r2SCAN+rVV10 predicts that Hf3Ge2As4 in Pnma has a formation energy of -0.79 eV/atom. r2SCAN+rVV10 gives GaBi in P-3m1 a volume of 29.6 Å³/atom. r²SCAN predicts that Tm8Ru3Pt21 in Fm-3m has a shear modulus of 87 GPa and a Young's modulus of 228 GPa. As measured, LiFeO2 (alloy, Fm-3m) has a formation enthalpy of -750.7 kJ/mol (solution calorimetry). r2SCAN+U predicts that LiFeO2 in Pnma has a formation energy of -1.92 eV/atom. r²SCAN gives the (010) surface of Nd3Ni2In2Sn5 in Cmmm (no spin) a surface energy of 0.88 J/m2. the study of doping limits (r2SCAN, against HSE06's band edges) predicts that NaMg14GaS16 in I4/mmm has a p-type doping limit above the valence-band top of 0.98 eV, a n-type doping limit below the conduction-band bottom of 1.24 eV and a lower doping limit of 0.98 eV. r²SCAN gives Ti29N35 in I4/m a shear modulus of 178 GPa and a Young's modulus of 432 GPa. r2SCAN+rVV10 gives Ni6HgIn in P-6m2 a magnetic moment of 0.30 μB/atom.